Calculated properties

rocksalt GeTe by r2SCAN+rVV10 → volume 26.4 A^3/atom [experiment: volume = 26.81 Å³/atom (diffraction)]
VTa₂Si₆ in C222, no. 21 by SevenNet-l3i5 (machine-learned potential) → volume 14.1 A^3/atom
InAg₂Ni in P3m1, no. 156 by r2SCAN → volume 17.0 A^3/atom
K2HfMoS6 in P4/mmm, at 6 GPa by LDA → volume 20.7 A^3/atom
Mo₂WNbSe₈ in P3m1, no. 156, at 2 GPa by GFN1-xTB (tight binding) → volume 18.3 A^3/atom
Ca3PtVO6 in R-3c by PBE+U → volume 12.7 A^3/atom
3C-AlN, +2% biaxial strain in the (111) plane by PBE+D3(BJ)-ATM → volume 10.8 A^3/atom [experiment: unstrained AlN (P63mc): volume = 10.43 Å³/atom (diffraction)]
NiCoSi in F4̄3m, no. 216 by LDA → volume 12.0 A^3/atom
LiAu in P6₃/mmc, no. 194 by PBE+D3(BJ) → volume 17.3 A^3/atom
InYGeSiO₇ in P1, no. 1, +2% biaxial strain in the (001) plane by PET-OMat-S+D3(BJ) (machine-learned potential) → volume 13.4 A^3/atom
Ti₃ZnLa₂O₁₀ in I4̄m2, no. 119, at 8 GPa by PET-OMat-S (machine-learned potential) → volume 11.9 A^3/atom
GaB₅N₃P₃ in P3m1, no. 156, at 1.5 GPa by r2SCAN+D3(BJ) → volume 9.6 A^3/atom
rutile-type NiF₂, +0.8% biaxial strain in the (001) plane by PBEsol → volume 11.0 A^3/atom [experiment: unstrained NiF2 (P42/mnm): volume = 11.11 Å³/atom (diffraction)]
SiGe in P21/m by LDA → volume 20.6 A^3/atom
WTa in Cmmm, no. 65, -1.5% uniaxial strain along [010] by EAM (force field) → volume 16.7 A^3/atom
Hf3Zr2N5 in R-3m, -2.25% biaxial strain in the (0001) plane by MACE-MPA-0 (machine-learned potential) → volume 11.6 A^3/atom
ordered Mo₀.₇₅W₀.₂₅S₂ in Pmm2, no. 25, -0.8% biaxial strain in the (010) plane by CHGNet 0.3.0+D3(BJ) (machine-learned potential) → volume 17.4 A^3/atom
MnRhGe in P-62m by SevenNet-l3i5 (machine-learned potential) → volume 15.0 A^3/atom [experiment: MnRhGe (Ima2): volume = 14.71 Å³/atom (diffraction)]
rock-salt VN in Fm-3m by PBEsol → volume 8.5 A^3/atom [experiment: volume = 8.82 Å³/atom (293 K, diffraction)]
ordered Zn₀.₅Hg₀.₅Se₀.₅Te₀.₅ in R3m, no. 160 by SevenNet-0 (machine-learned potential) → volume 30.0 A^3/atom
AuPd2Ge in Fm-3m by WC → volume 15.6 A^3/atom
Al₂Zn in P3̄m1, no. 164 by PET-OMat-S (machine-learned potential) → volume 16.1 A^3/atom
ordered AlAs₀.₂₅Sb₀.₇₅ in Cmmm, no. 65, at 2 GPa by PET-OMat-S (machine-learned potential) → volume 20.7 A^3/atom
B2 AuMn, +1.5% biaxial strain in the (111) plane by SevenNet-l3i5 (machine-learned potential) → volume 17.1 A^3/atom
GaInS₃ in Cm, no. 8, +0.75% biaxial strain in the (010) plane by LDA → volume 20.6 A^3/atom
GeSiO4 in P21, -3.6% biaxial strain in the (100) plane by PET-OMat-S (machine-learned potential) → volume 14.4 A^3/atom
PdPt₂Co₉ in P4/mmm, no. 123 by LDA → volume 11.3 A^3/atom
Cr3Si-type AlMo₃, +1.2% biaxial strain in the (001) plane by PBEsol → volume 15.2 A^3/atom
Lu₂EuSe₄ in Pnma, no. 62 by PBE+U → volume 26.8 A^3/atom
ordered Sc₀.₄In₀.₂Al₀.₄N in Immm, no. 71, at 4.5 GPa by PBEsol → volume 10.3 A^3/atom
defect chalcopyrite ZnGa2S4 in I-4, +1% biaxial strain in the (001) plane by AM05 → volume 21.0 A^3/atom
ordered In₀.₅Ga₀.₅P₀.₅Sb₀.₅ in Pmm2, no. 25 by PBEsol → volume 26.8 A^3/atom